First-principles data

When Sn2PbBaO6 (space group P4/mmm) is calculated with GW (G0W0 from PBE), the calculated smallest direct gap is 3.164 eV.

As measured, Ga0.75Al0.25As (alloy, F-43m) has a band gap of 1.81 eV (film, 300 K, direct, reflectivity). We ran MS2 on AlGa3As4 (space group Pmm2) (under biaxial strain of -1% in the (100) plane) and found that its calculated smallest direct gap is 1.337 eV.

We ran r2SCAN on Sc2LuLaO6 (space group Pm) (same cell size and shape as LaLuY2O6) and found that its calculated smallest direct gap is 3.570 eV.

We ran optB88-vdW on SbGaSe2Te (space group R3m) (remark: doubtful: the gap is so narrow that the bands may be crossed or inverted) and found that its calculated smallest direct gap is 0.599 eV.

We ran r2SCAN on K2SbNbO6 (space group Fm-3m) and found that its calculated smallest direct gap is 2.879 eV.

When a 2D slab of GeSb2Se4 (+1% in-plane uniaxial strain perpendicular to the shortest lattice vector) is calculated with LDA (remark: doubtful: the gap is so narrow that the bands may be crossed or inverted), the calculated smallest direct gap is 0.418 eV.

We ran HSE06@PBE on BeMgO2 (space group P3m1) (+1.5% strain along [1-100], no Poisson relaxation) and found that its calculated smallest direct gap is 6.195 eV.

We ran HSE06@PBE on HfZr3O8 (space group P4/mmm) (1.5 GPa) and found that its calculated smallest direct gap is 5.435 eV.

We ran PW91 on AlB3P4 (space group P-43m) (+1.5% [111] uniaxial strain) and found that its calculated smallest direct gap is 0.924 eV.

Measurements on LaCl3 (P63/m) at ambient pressure find a band gap of 7.0 eV. When hexagonal LaCl3 (space group P63/m) (at 6 GPa) is calculated with PBE0@PBE, the calculated smallest direct gap is 7.480 eV.

We ran HSE06@PBE on hafnon (hafnium silicate) (+3.6% [100] uniaxial strain) and found that its calculated smallest direct gap is 7.419 eV.

When AlP (F-43m) is measured, the smallest direct gap is 3.6 eV (298 K). When wurtzite aluminum phosphide is calculated with GW (G0W0 from PBE), the calculated smallest direct gap is 3.290 eV.

As measured, MgZn2O3 (alloy, P63mc) has a band gap of 3.99 eV (film, optical transmission). We ran PBEsol on MgZn2O3 (space group Cmc21) and found that its calculated smallest direct gap is 1.408 eV.

As measured, unstrained MgTe (β, wurtzite, P63mc) has a band gap of 3.49 eV (direct). When wurtzite magnesium telluride (under biaxial strain of +2.4% in the (11-20) plane) is calculated with HSE06@PBE, the calculated smallest direct gap is 2.847 eV.

When Pb2ZrTiO6 (PZT 50/50) (space group Pmm2) (under biaxial strain of +1% in the (001) plane) is calculated with r2SCAN, the calculated smallest direct gap is 2.723 eV.

We ran HSE06@PBE on CuAu-ordered AlGaN2 ((001)-plane biaxial strain: +2%, cell clamped out of plane) and found that its calculated smallest direct gap is 3.629 eV.